CaSiSeO6 (P312) / HISS+SOC / volume: 11 Å³/atom
rock-salt MgO / LDA / volume: 9 Å³/atom [observed: volume = 9.35 Å³/atom (300 K, diffraction)]
NaAg3ZrSe4 (P-43m), biaxial ε∥ = +2%, (111) plane / LDA / volume: 26 Å³/atom
Y6P3Te2S (C2/m) / PBEsol / volume: 24 Å³/atom
Na2ThAs2 (P-3m1) / LC-ωPBE / volume: 26 Å³/atom
stibnite Sb2S3 (Pnma), +2% uniaxial strain along [001] / HSE06+D3 / volume: 25 Å³/atom [observed: unstrained Sb2S3 (Pnma): volume = 24.36 Å³/atom (diffraction)]
BeTe (P42/mnm) / PBEsol+D3(BJ) / volume: 22 Å³/atom
Rb2AuF (Cmcm) / HSE06 / volume: 32 Å³/atom